HSE06+D3(BJ) predicts that In substituting for Ta in TaS2 in R-3m (8.33% In) (remark: doubtful: the cells may differ in a second way, such as a distortion that only some of them made, so their differences needn't come from the stated change) has an electronic DOS in a window of about ±0.4 eV centered on the Fermi energy of 0.186 states/eV per atom. HSE06 predicts that Ga-site Ni (NiGa) in Ta2GaC MAX phase in #194 (1/8 substitution) has an electronic DOS in a window of about ±0.4 eV centered on the Fermi energy of 0.307 states/eV per atom. HSEsol gives Ti4MoBi in #12 an electronic DOS in a window of about ±0.2 eV centered on the Fermi energy of 0.397 states/eV per atom. PBEsol gives the (010) facet of IrNi5 in #8 (3.8 Å thick) an average distance from each atom to its closest neighbor of 2.346 Å, a z_max − z_min of the slab's atomic positions of 2.430 Å and a minimum distance between any two atoms of 2.285 Å. PBEsol predicts that LuAgSn in P-62m has an electronic DOS in a window of about ±0.4 eV centered on the Fermi energy of 0.193 states/eV per atom. HSE06 predicts that Pd6Cu2Ge in #189 has an electronic DOS in a window of about ±0.4 eV centered on the Fermi energy of 0.309 states/eV per atom. PBEsol+D3(BJ) predicts that Ba2CdAsP in #46 (remark: doubtful: it includes the strain energy of another functional's geometry) has an enthalpy of mixing ΔH_mix from the Ibam end members Ba2CdAs2 and Ba2CdP2 of 1.777 meV per atom. r2SCAN predicts that the (110) facet of RhCoZnSn in #216 (4.3 Å thick) (remark: doubtful: it includes the strain energy of another functional's geometry) has a surface energy per unit area of 1.19 J m-2. MACE-MPA-0 (machine-learned potential) gives a neutral vacant Cu site (VCu) (site 3 of 3) in CoCu7 in #139 (Cu-rich case, periodic cell with 32 atoms) an E_f of 1.17 eV. PET-MAD-S 1.6 (machine-learned potential) gives SnCSi8 in #8 a K0 of 89 GPa. HSE06 predicts that neutral interstitial Ge (Ge_{i}) in GeSi7 in #1 (calculated in a cell of 32 atoms) has a calculated largest gap near EF of 0.919 eV and a calculated energy separation between the highest filled and lowest empty states of 0.000 eV. PBEsol gives the (100) facet of La3B2N4 in #71 (3.6 Å thick) a surface energy per unit area of 1.08 J m-2. HSE06 gives the (100) facet of Ni5Al3 in #55 (7.4 Å thick) an electronic DOS in a window of about ±0.2 eV centered on the Fermi energy of 0.373 states/eV per atom. r2SCAN gives AlGa3P2Sb2 in #6 a K0 of 68 GPa. HLE16 gives a sheet of HgSe in Pnma (1 layer) an electron affinity of 4.94 eV. PBEsol predicts that the (110) facet of K2NiF6 in #225 (8.6 Å thick) has an electron affinity of 6.46 eV. HSE06 predicts that the (110) facet of Mg3VRh4 in #123 (6.5 Å thick) (remark: doubtful) has a work function of 4.27 eV. r2SCAN predicts that a neutral Ga-on-Ni antisite (site 3 of 5) in CrNi14Ga in P4/mmm (32-atom cell) has an average outward relaxation of the first-neighbor shell around the defect of 0.030 Å and a maximum atomic displacement in the host lattice of 0.034 Å. PBEsol gives YScTa2O8 in P2 (remark: doubtful) a me* of 1.75 m_e. LDA gives Ge-site Ga (Ga_{Ge}) in VWGeSi3 in #99 (1/4 substitution) an electronic DOS in a window of about ±0.4 eV centered on the Fermi energy of 0.350 states/eV per atom. PBEsol gives MgW4Ir5 in #123 a K0 of 286 GPa. LDA gives Pd2NiAu in #166 a calculated band-gap energy of 0.00 eV. PBEsol gives the (10-10) surface of YRhIn in P-62m (19.2 Å film) a work function of 3.34 eV. r2SCAN+D3(BJ) gives CuAsSe2 in #33 a volume of 22.6 Å3/atom. GAM predicts that Hf3Zr3GaSb2 in #189 (remark: doubtful: it includes the strain energy of another functional's geometry) has a heat of formation of -0.54 eV per atom. HSE06 predicts that VInO3 in R3c has a largest local magnetic moment (spin contribution) of 1.870 μB. r2SCAN predicts that Zn-site Co (CoZn) in kesterite-type Cu2ZnGeTe4 (1/4 substitution) has a net spin magnetisation per cell of 3 μB and a largest local magnetic moment (spin contribution) of 2.203 μB. HSE12s predicts that K2ScRuO6 in #225 has an electronic DOS in a window of about ±0.4 eV centered on the Fermi energy of 0.353 states/eV per atom. HSE06 gives a neutral Sb antisite on the As site (SbAs) (site 3 of 3) in Ga7P3As3Sb in #8 (relative to the pure elements, supercell of 42 atoms) (remark: doubtful: it includes the strain energy of another functional's geometry) an E_f of 0.77 eV. r2SCAN predicts that the (100) facet of Rb3AuSn4 in #59 (10.6 Å thick) has a surface energy per unit area of 0.29 J m-2. Measurements on Bi3SbO7 (P-1) find a band gap of 2.71 eV (powder, UV-vis diffuse reflectance). HSE06 gives Bi3SbO7 in #2 a calculated largest gap near EF of 3.641 eV and a calculated energy separation between the highest filled and lowest empty states of 3.641 eV. rev-vdW-DF2 predicts that a neutral vacant Sb site (VSb) (8-fold site) in Au7Sb3 in #2 (Au-rich case, periodic cell with 30 atoms) (remark: doubtful: it includes the strain energy of another functional's geometry) has an E_f of 0.94 eV.